[PBE+D3(BJ)] VAlO2Se2 (P-6m2, No. 187), at a pressure of 4 GPa: cell volume per atom = 13.8 Å^3/atom
[PET-MAD-S 1.6 (machine-learned potential)] ordered Ge0.2Si0.8C (R3m, No. 160) (remark: without LO-TO splitting): highest Γ-point phonon frequency = 906 1/cm
[PBE] IrMnTi2 (P4/mmm, No. 123), using the Ti2MnCo cell parameters: D(E) averaged from about 0.2 eV below to about 0.2 eV above EF = 0.206 states/eV per atom
[r2SCAN] tetragonal γ-lithium metaaluminate: ΔEf = -2.96 eV per atom [expt.: formation enthalpy = -1190 kJ/mol (298 K, Kubaschewski's thermochemical tables)]
[PBE] ordered Mg0.5Zn0.5Se (P3m1, No. 156), uniaxially strained by +1% along [1-100]: mean lateral strain ε_lat = -0.311 %
[WC] Zn2CdMgTe4 (P3m1, No. 156): hole effective mass mh* harmonically averaged over directions = 0.255 m₀
[LDA] Co2RhRu (P3m1, No. 156), +0.75% equibiaxial strain in (0001): D(E) averaged from about 0.2 eV below to about 0.2 eV above EF = 1.067 states/eV per atom, ⟨vF⟩ = 3.629 10⁵ m/s, spin polarization near EF = -2.55 %, highest spin moment of any atom = 1.475 Bohr magnetons, elastic strain energy = 2.226 meV atom⁻¹, mean in-plane stress (negative in compression) = 3.833 GPa
[PBE] ZrO2 (P42/nmc), +1.5% shear strain between [001] and [100] (remark: doubtful): hole effective mass mh* harmonically averaged over directions = 1.524 m₀
[PBE] Al2YSc4N7 (R3m, No. 160), at a pressure of 12 GPa: cell volume per atom = 10.5 Å^3/atom
[PBE] CrCoSi2 (P21, No. 4), +6.75% [001]/[010] shear strain: mean distance to the closest neighbouring atom = 2.304 Å, distance from cobalt to the closest atom in its first coordination shell = 2.239 Å, longest Co–neighbour distance in the first coordination sphere = 2.960 Å
[PBE+D3(BJ)] Nb3HfS8 (C2/m, No. 12): D_calc = 5.209 g cm⁻³, mean distance to the closest neighbouring atom = 2.477 Å
[PET-OMat-S (machine-learned potential)] Zn4CoTh (Cmcm, No. 63): ΔEf = -0.19 eV per atom
[PBEsol] PdPtSi2 (P21/m, No. 11), uniaxially strained by +1.2% along [001]: D(E) averaged from about 0.2 eV below to about 0.2 eV above EF = 0.264 states/eV per atom, elastic strain energy = 1.088 meV atom⁻¹, uniaxial normal stress (compression negative) = 1.926 GPa
[PBE] Ti3YBa2O8 (P4/mmm, No. 123): D(E) averaged from about 0.4 eV below to about 0.4 eV above EF = 0.321 states/eV per atom
[PBEsol] HfZrSiO6 (P2, No. 3), uniaxially strained by +3% along [010]: elastic strain energy = 2.609 meV atom⁻¹, uniaxial normal stress (compression negative) = 1.423 GPa
[PBE] AlGa3In2N6 (P3m1, No. 156), +0.8% equibiaxial strain in (11-20): me* = 0.09 m₀